CuAl (space group P-6m2) by PBE => formation energy per atom -0.1 eV atom⁻¹ [experimental value: CuAl (C2/m): formation enthalpy -9.8 kcal/mol (298 K)]
trigonal NbTa2C3 (space group P-3m1, #164) by PBE => calculated VBM–CBM gap 0.0 eV
cubic ZnSe, -1.6% axial strain in the [001] direction by r²SCAN => V/N 23 Å³ per atom [experimental value: unstrained ZnSe (F-43m): volume 22.76 Å³/atom (diffraction)]
ZrN (space group P63/mmc) by PET-OMat-S (machine-learned potential) => V/N 12 Å³ per atom [experimental value: ZrN (Fm-3m): volume 11.99 Å³/atom (diffraction)]